At the r2SCAN level, the (010) facet of Cr2Ag2SiS6 (space group C2/m, No. 12) (10.2 Å film) (remark: not the ground state) shows a largest spin moment on one atom of 2.858 μB.

According to HLE16, the (100) facet of NiCuSrF6 (space group C2, No. 5) (8.1 Å film) has a largest spin moment on one atom of 1.643 μB.

According to HISS, the P_Se defect in CdY2Se4 (space group I4_1/amd, No. 141) (1 in 16) has a largest spin moment on one atom of 0.460 μB.

At the HSE06+D3(BJ) level, the Gd_Ta defect (site 2 of 2) in 4Hb-TaS2 (25% Gd) shows a largest spin moment on one atom of 7.004 μB.

At the SCAN+rVV10 level, FeAgI4 (space group I-4, No. 82) (remark: not the ground state) shows a largest spin moment on one atom of 3.675 μB.

According to r2SCAN0, the La_Sr defect (site 2 of 2) in AuSr8As5 (space group I-4, No. 82) (1 in 16) (remark: doubtful: the result may have an error that comes from the set-up or the analysis) has a largest spin moment on one atom of 0.117 μB.

According to HSE06+D3, the Se_I defect in CaI2 (space group R-3m, No. 166) (1 in 24) (remark: doubtful: differences from other cells or methods may come from unequal k-meshes, smearings or other settings) has a largest spin moment on one atom of 0.499 μB.

According to HSE12, CuIn4AlO8 (space group F-43m) has a largest spin moment on one atom of 0.052 μB.

At the HSE06 level, MnCuBr6 (space group C2/m, No. 12) (remark: doubtful) shows a largest spin moment on one atom of 3.650 μB.

According to PBEsol+SOC, As substituting for O in rutile SnO2 (space group P42/mnm) (1 in 16) has a largest spin moment on one atom of 0.346 μB and a largest orbital moment on one atom, in size of 0.006 μB.

At the r2SCAN level, the (001) surface of FeNb2O6 (space group C2/m) (11.9 Å film) shows a largest spin moment on one atom of 3.444 μB.

At the PBEsol level, the Cu_Cr defect in SnCrO2 (space group P6_3/mmc, No. 194) (1 in 8) shows a largest spin moment on one atom of 2.545 μB.

According to PBEsol, V substituting for Cu in CuBC4N4 (space group P-43m) (1 in 4) (remark: doubtful: two programs disagree under PBEsol) has a largest spin moment on one atom of 2.006 μB.

According to PBEsol+D3(BJ), the I_S defect in LiNaH2S2 (space group C2, No. 5) (1 in 8) (remark: doubtful: the result may have an error that comes from the set-up or the analysis) has a largest spin moment on one atom of 0.058 μB.

At the r2SCAN level, the (001) facet of UPO4Cl (space group Cmcm, No. 63) (3.5 Å film) shows a largest spin moment on one atom of 1.744 μB.

According to r2SCAN, the neutral V_O defect (2-fold site) in Cr2SrK2O8 (space group R-3m, No. 166) (52-atom cell) (remark: doubtful: differences from other cells or methods may come from unequal k-meshes, smearings or other settings) has a largest spin moment on one atom of 1.368 μB.

According to r2SCAN+rVV10, the (100) surface of CrCu8 (space group I4/mmm) (7.6 Å film) (remark: doubtful: the result may have an error that comes from the set-up or the analysis) has a largest spin moment on one atom of 3.495 μB.

According to TASK, TiTlCs2Cl6 (space group R-3, No. 148) has a largest spin moment on one atom of 0.992 μB.

At the r2SCAN+D3(BJ) level, the neutral V_Se defect in Zr2HfS4Se2 (space group P-3m1, No. 164) (63-atom cell) shows a largest spin moment on one atom of 0.214 μB.

According to HSE06, MoFr2OCl5 (space group I4mm, No. 107) has a largest spin moment on one atom of 0.484 μB.

At the PBEsol level, wurtzite-stannite MnCu2SiS4 shows a largest spin moment on one atom of 4.044 μB. In experiments on MnCu2SiS4 (Pmn21), the ordered moment is 4.1 μB (for Mn, give or take 0.1, at 2 K, by neutron diffraction, on a powder).

At the HSE06 level, MnSn4Te5 (space group I4) shows a largest spin moment on one atom of 4.515 μB.

According to optPBE-vdW, PtFeCr2Zr8 (space group C222, No. 21) (remark: doubtful) has a largest spin moment on one atom of 0.362 μB.

At the HISS level, the (100) facet of PtCoSr2O6 (space group I4/m, No. 87) (7.9 Å film) shows a largest spin moment on one atom of 2.792 μB.